Calculated properties

formula; symmetry; case; theory; result; measured
1T-VS2; P-3m1; Te substituting for S, 1 in 18; r²SCAN+D3(BJ); "lattice parameter a 3.202 angstrom; length of lattice vector c 5.874 angstrom; ⟨d⟩ from the doped site to its 3 NNs 2.697 angstrom; relative change in mean atomic volume 3.005 %"; -
aluminium oxychloride (AlOCl); Pmmn; -; r²SCAN+D3(BJ); "lattice parameter a 3.134 angstrom; lattice parameter b 3.610 angstrom; length of lattice vector c 7.758 angstrom; mass density 2.968 g cm⁻³; average nearest-neighbour interatomic distance 2.000 angstrom; average interlayer spacing 7.758 angstrom"; a = 3.61, b = 3.62, c = 7.67 Å (diffraction, on the paper's own axes), density = 2.6 g/cm³ (powder, X-ray density, X-ray diffraction)
Na₃AlP₂; C2/c; -; GGA-PBEsol; "lattice parameter a 9.036 angstrom; lattice parameter b 13.17 angstrom; length of lattice vector c 6.013 angstrom"; -
scheelite-type sodium perrhenate; -; nitrogen atom occupying an oxygen lattice site (NO), 12.5% N-doped; r²SCAN; "lattice parameter a 5.331 angstrom; length of lattice vector c 11.75 angstrom; mean dopant–nearest-neighbour distance 1.792 angstrom; relative change in mean atomic volume 0.958 %"; -
Mo₄SeTe₇; P3m1; -; rev-vdW-DF2; "lattice parameter a 3.505 angstrom; length of lattice vector c 27.87 angstrom"; -
wurtzite zinc(II) selenide; -; +0.75% biaxial strain in the (0001) plane; GGA-PBEsol; "lattice parameter a 4.009 angstrom; length of lattice vector c 6.510 angstrom"; unstrained ZnSe (wurtzite, P63mc): a = 4.003, c = 6.54 Å
SrB6; Pm-3m; -; r²SCAN; lattice parameter a 4.191 angstrom; a = 4.193 Å
PdAuSn8; C222; -; GGA-PBEsol; "lattice parameter a 6.502 angstrom; lattice parameter b 11.58 angstrom; length of lattice vector c 6.432 angstrom; mass density 8.594 g cm⁻³; average nearest-neighbour interatomic distance 2.796 angstrom; minimum nearest-neighbour distance 2.788 angstrom"; -
Al₂SeS; R3m; -; PBE+D3(BJ); "lattice parameter a 3.638 angstrom; length of lattice vector c 23.95 angstrom; mass density 2.994 g cm⁻³; average nearest-neighbour interatomic distance 2.384 angstrom; average interlayer spacing 7.983 angstrom"; -
VCrH; Cm; -; GGA-PBE; "lattice parameter a 4.336 angstrom; lattice parameter b 2.880 angstrom; length of lattice vector c 4.386 angstrom; mass density 6.358 g cm⁻³; average nearest-neighbour interatomic distance 1.788 angstrom; lattice angle β of the conventional cell 97.57 deg"; -
Ti₂N₂ClBr; Pmm2; -; PBE+D3(BJ); "lattice parameter a 3.298 angstrom; lattice parameter b 3.929 angstrom; length of lattice vector c 8.006 angstrom; mass density 3.828 g cm⁻³; average nearest-neighbour interatomic distance 2.174 angstrom; average interlayer spacing 8.006 angstrom"; -
GaAlP₂; P4̄m2; -; GGA-PBEsol; "lattice parameter a 3.859 angstrom; length of lattice vector c 5.450 angstrom"; -